First-principles data

Calculations on AuAlTi₂O₆ [No. 25] (at 10 GPa) with GGA-PBEsol (remark: doubtful) yield a hole mass (harmonic mean over directions) of 2.135 m_e. With PBE+D3(BJ), we obtain for Al₂SSe₂ [No. 156] (at 3 GPa) (remark: doubtful: the gap is so narrow that the bands may be inverted) an electron effective mass of 0.25 electron masses. Calculations on In2SeS [P-6m2] with SevenNet-0+D3(BJ) (machine-learned potential) yield a bulk modulus of 36 GPa. Calculations on Ca2Ti2MnO8 [C2/m] (+2% biaxial strain in the (001) plane) with GGA-PBEsol yield a calculated band gap of 1.77 eV. With PET-MAD-S 1.6 (machine-learned potential), we obtain for MgAl₃B₈ [No. 47] (+2.4% biaxial strain in the (001) plane) a lowest optical phonon at the zone centre (negative if imaginary) of 203.1 cm⁻¹. Calculations on CoNi₂Cu₄ [No. 44] with EAM (force field) yield a lowest optical phonon at the zone centre (negative if imaginary) of 72.53 cm⁻¹. With GGA-PBE, we obtain for Au₃Ag₃Sn₂ [No. 38] (-3.6% biaxial strain in the (001) plane, other dimensions held) (remark: doubtful) a density of states within about 0.2 eV of the Fermi level of 0.281 states/eV per atom and an energy relative to the unstrained cell of 33.71 meV/atom. Experiment gives CaHg5 (phase not stated) a band gap of 0 eV (a metal, no gap). Calculations on CaHg5 [F-43m] with PBE+D4 yield a calculated band gap of 0.00 eV. Calculations on HfVO4 [Cmmm] with BLYP yield a magnetic moment of 0.17 μB per atom. With LDA (VWN), we obtain for Ti₆GaSb [No. 187] (at 7.5 GPa) a density of states within about 0.2 eV of the Fermi level of 0.986 states/eV per atom. With GGA-PBEsol, we obtain for PbZrO₃ (lead(II) zirconate) [No. 38] a longest distance from Pb to its first shell of neighbours of 2.639 Å. Calculations on a sheet of CuAlTe₂ (copper aluminium ditelluride) (+1.5% uniaxial strain in its plane, at right angles to a shortest lattice vector) with optB88-vdW (remark: doubtful) yield a hole mass (harmonic mean over directions) of 0.407 m_e. Calculations on Li₅NCl₂ [No. 166] (at 6 GPa) with HSEsol yield a calculated band gap of 2.90 eV. With DFT-LDA, we obtain for VSe (vanadium(II) selenide) [No. 186] a magnetic moment of 1.48 μB per atom. Calculations on a sheet of MoO₃ (molybdic anhydride) (+0.75% biaxial strain in its plane) with PBE0@PBE yield a calculated band gap of 4.04 eV. With GGA-PBEsol, we obtain for trigonal caesium bismuth bromide (+3% uniaxial strain along [1-100]) an electron effective mass of 0.38 electron masses. Calculations on BaAlGaO₃F₂ [No. 190] with SevenNet-0 (machine-learned potential) yield a formation energy of -2.89 eV per atom. Calculations on PtInGa [No. 216] with DFT-LDA yield a volume of 19.2 Å³ per atom. In experiments on TiO2 (P42/mnm) at ambient pressure, the volume is 10.39 Å³/atom (300 K, diffraction). With PET-MAD-S 1.6 (machine-learned potential), we obtain for TiO₂ (titanium(IV) oxide) [No. 137] (at 10 GPa) a volume of 9.3 Å³ per atom. With GGA-PBEsol, we obtain for Ba₂HfZrO₆ [No. 123] (-0.8% biaxial strain in the (110) plane) a lattice constant a of 4.159 Å, a lattice constant c of 8.263 Å, a density of 7.441 g/cm³, a mean distance to the nearest neighbour of 2.240 Å, a shortest distance from Ba to its first shell of neighbours of 2.921 Å and a longest distance from Ba to its first shell of neighbours of 2.960 Å. Calculations on SiGa [No. 186] with r²SCAN yield a formation energy of 0.31 eV per atom. When unstrained NbAs (I41md) is measured, the volume is 17.39 Å³/atom (diffraction). With GGA-PBEsol, we obtain for NbAs (niobium monoarsenide) [No. 109] (+1% biaxial strain in the (110) plane) a volume of 17.4 Å³ per atom. With GGA-PBE, we obtain for C₃Si₅ [No. 156] a formation energy of 0.56 eV per atom. Calculations on HfTi₃N₄ [No. 166] (-1% uniaxial strain along [0001]) with GGA-PBEsol yield a density of states within about 0.2 eV of the Fermi level of 0.371 states/eV per atom, an energy relative to the unstrained cell of 1.251 meV/atom and a uniaxial stress, positive in tension of -3.959 GPa.